Computed values

PET-MAD-S 1.6 (machine-learned potential) gives ordered In0.4Ga0.2Al0.4P (space group R3m) a volume of 22.5 Å³ per atom. mBEEF predicts that zirconium titanium zinc silicide (Zr3Ti3Zn2Si) (space group P-62m) (remark: doubtful: it relaxed to a cell whose proportions differ from the given one's by over 8%) has a density of states within about 0.2 eV of the Fermi level of 1.374 states/eV per atom. hybrid DFT (HSE06) predicts that Hf4AlSiC2 (space group P-6m2) has a density of states within about 0.2 eV of the Fermi level of 0.307 states/eV per atom. PBEsol+DMFT predicts that hafnium nickel germanide (HfNiGe2) (space group P4/nmm) has a largest lasting moment of a d shell in the paramagnet of 0.087 μB, a largest instantaneous moment of a d shell of 0.992 μB and a mass enhancement of the quasiparticles of 1.168. MACE-MPA-0 (machine-learned potential) gives strontium zinc germanide (SrZn2Ge2) (space group C2/m) (remark: doubtful) a formation energy of -0.38 eV per atom. When unstrained LaNbO4 (C2/c) is measured, the volume is 13.95 Å³/atom (diffraction). MACE-MPA-0 (machine-learned potential) gives LaNbO4 (space group I41/a) (+0.8% biaxial strain in the (001) plane) a volume of 14.7 Å³ per atom. DFT (r2SCAN) predicts that SiCO4 (space group P1) has a bulk modulus of 74 GPa. DFT (LDA) gives barium aluminum tantalate (space group Fm-3m) (+0.5% uniaxial strain along [001]) a calculated smallest direct gap of 3.438 eV. HISS gives K2SbO3F (space group I4mm) a calculated band gap of 3.80 eV. In experiments on PtSn2 (Fm-3m), the volume is 22.25 Å³/atom (diffraction). DFT (PBEsol) predicts that intermetallic PtSn2 (space group I4/mcm) has a volume of 20.8 Å³ per atom. DFT (PBEsol) gives InB5P6 (space group R3) a static dielectric constant of 11.3. hybrid DFT (HSE06) predicts that ordered Ta0.5Nb0.5W0.5Mo0.5 (space group I4/mmm) (-1% biaxial strain in the (001) plane) has a lowest optical phonon at the zone centre (negative if imaginary) of 117.6 cm⁻¹. BEEF-vdW predicts that magnesium tin zinc telluride (MgSnZn2Te4) (space group I-4) has a hole mass (harmonic mean over directions) of 0.700 m_e. DFT (r2SCAN) predicts that intermetallic TiAu5 (space group Cmmm) (at 20 GPa) has a lattice constant a of 4.045 Å, a lattice constant b of 12.03 Å, a lattice constant c of 3.859 Å, a density of 18.26 g/cm³, a mean distance to the nearest neighbour of 2.750 Å and a shortest distance from Ti to its first shell of neighbours of 2.747 Å. hybrid DFT (HSE06) predicts that Ti3C2 (space group P-3m1) has a volume of 11.9 Å³ per atom. DFT (PBEsol) gives ordered In0.75Al0.25As0.25Sb0.75 (space group Pm) a lowest optical phonon at the zone centre (negative if imaginary) of 28.14 cm⁻¹. DFT (LDA) predicts that intermetallic IrGa2 (space group Fm-3m) has a density of states within about 0.2 eV of the Fermi level of 0.426 states/eV per atom and a mean Fermi velocity of 8.694 10⁵ m/s. optB88-vdW predicts that BaRh2Sn (space group R-3m) has a volume of 25.2 Å³ per atom. PBEsol+SOC gives CsCl-type LuZn (remark: without LO-TO splitting) a highest zone-center phonon of 143 cm⁻¹. optB88-vdW predicts that intermetallic La2Rh (space group R-3m) (-2.4% biaxial strain in the (0001) plane) has a density of states within about 0.2 eV of the Fermi level of 1.059 states/eV per atom, a mean Fermi velocity of 3.511 10⁵ m/s, an energy relative to the unstrained cell of 4.494 meV/atom and a mean in-plane stress, positive in tension of -1.038 GPa. r²SCAN+rVV10 gives intermetallic TaRuCo (space group P6_3/mmc) (at 6 GPa) a calculated band gap of 0.00 eV. hybrid DFT (HSE06) predicts that intermetallic TaPtAl (space group F-43m) has a calculated band gap of 1.20 eV. DFT (PBEsol) predicts that CaGaAlSe4 (space group Cmcm) has a formation energy of -1.01 eV per atom. DFT (r2SCAN) gives Ti4SiC2As (space group P-6m2) a volume of 13.1 Å³ per atom. hybrid DFT (HSE06) predicts that ordered Na0.8Li0.2I (space group Immm) has a calculated band gap of 4.70 eV. DFT (PBEsol) gives cadmium magnesium telluride (CdMg2Te3) (space group Cc) a calculated band gap of 1.76 eV. SCAN gives hafnium zirconium carbide (Hf2Zr2C) (space group P4/mmm) a volume of 19.0 Å³ per atom. Stillinger-Weber (force field) predicts that Zn3Hg3Se2S4 (space group Cm) has a volume of 23.5 Å³ per atom. BEEF-vdW predicts that intermetallic TaRh (space group P4/mmm) (on the lattice of TaPt) (remark: without LO-TO splitting) has a highest zone-center phonon of 168 cm⁻¹. DFT (r2SCAN) gives zinc scandium indium oxide (Zn2Sc3InO8) (space group R-3m) an electron effective mass of 0.37 electron masses. DFT (PBEsol) predicts that CdZn4S4Se (space group I-4m2) (remark: without LO-TO splitting) has a highest zone-center phonon of 320 cm⁻¹. r²SCAN+SOC gives Li2TlCl3 (space group Immm) a hole mass (harmonic mean over directions) of 0.842 m_e.